DFT results

G0W0 from r²SCAN gives BaTiN2 (P4/nmm, tetragonal) (start: r²SCAN) a smallest vertical quasi-particle gap at the G₀W₀ level with an r²SCAN reference of 2.04 eV and a lowest direct bandgap relative to the fundamental bandgap (one-shot GW from r2SCAN) of 0.17 eV.
G0W0 from r²SCAN predicts that BiSc3S6 (P21/m) (start: r²SCAN) has a smallest vertical quasi-particle gap at the G₀W₀ level with an r²SCAN reference of 2.76 eV and a lowest direct bandgap relative to the fundamental bandgap (one-shot GW from r2SCAN) of 0.03 eV.
G0W0 from r²SCAN predicts that ZnInAsTe (R3m, rhombohedral) (start: r²SCAN) has a smallest vertical quasi-particle gap at the G₀W₀ level with an r²SCAN reference of 1.04 eV and a lowest direct bandgap relative to the fundamental bandgap (one-shot GW from r2SCAN) of 0.00 eV.
G0W0 from r²SCAN predicts that NdAsTe (Pnma, orthorhombic) (start: r²SCAN) (remark: 4f levels left out) has a smallest vertical quasi-particle gap at the G₀W₀ level with an r²SCAN reference of 0.63 eV and a lowest direct bandgap relative to the fundamental bandgap (one-shot GW from r2SCAN) of 0.03 eV.
G0W0 from r²SCAN predicts that Sc2Ti2O7 (C2/m, monoclinic) has a smallest vertical quasi-particle gap at the G₀W₀ level with an r²SCAN reference of 6.18 eV and a lowest direct bandgap relative to the fundamental bandgap (one-shot GW from r2SCAN) of 0.13 eV.
As measured, BeGeN2 (Pmc21) has a band gap of 4.9 eV (powder, diffuse reflectance). G0W0 from r²SCAN predicts that BeGeN2 (Pna2_1, orthorhombic) (start: r²SCAN) has a smallest vertical quasi-particle gap at the G₀W₀ level with an r²SCAN reference of 5.60 eV and a lowest direct bandgap relative to the fundamental bandgap (one-shot GW from r2SCAN) of 0.00 eV.
G0W0 from r²SCAN gives Ga2TeS2 (I4_1md, tetragonal) (start: r²SCAN) a smallest vertical quasi-particle gap at the G₀W₀ level with an r²SCAN reference of 3.65 eV and a lowest direct bandgap relative to the fundamental bandgap (one-shot GW from r2SCAN) of 0.12 eV.
G0W0 from r²SCAN gives KTbPdO3 (C2/m, monoclinic) (remark: 4f levels left out) a smallest vertical quasi-particle gap at the G₀W₀ level with an r²SCAN reference of 2.98 eV and a lowest direct bandgap relative to the fundamental bandgap (one-shot GW from r2SCAN) of 0.43 eV.
In experiments on SnO2 (P42/mnm), the band gap is 3.6 eV (300 K, optical). G0W0 from r²SCAN gives rutile SnO2 (P4_2/mnm, tetragonal) (start: r²SCAN) a smallest vertical quasi-particle gap at the G₀W₀ level with an r²SCAN reference of 3.41 eV and a lowest direct bandgap relative to the fundamental bandgap (one-shot GW from r2SCAN) of 0.00 eV.
G0W0 from r²SCAN predicts that Pr3DyO6 (R-3, rhombohedral) (remark: 4f levels left out) has a smallest vertical quasi-particle gap at the G₀W₀ level with an r²SCAN reference of 5.82 eV and a lowest direct bandgap relative to the fundamental bandgap (one-shot GW from r2SCAN) of 0.03 eV.
G0W0 from r²SCAN predicts that Ba3Sc2O6 (I4/mmm, tetragonal) (start: r²SCAN) has a smallest vertical quasi-particle gap at the G₀W₀ level with an r²SCAN reference of 3.80 eV and a lowest direct bandgap relative to the fundamental bandgap (one-shot GW from r2SCAN) of 0.00 eV.
G0W0 from r²SCAN predicts that Cs3BP2 (C2/c, monoclinic) (start: r²SCAN) has a smallest vertical quasi-particle gap at the G₀W₀ level with an r²SCAN reference of 3.13 eV and a lowest direct bandgap relative to the fundamental bandgap (one-shot GW from r2SCAN) of 0.10 eV.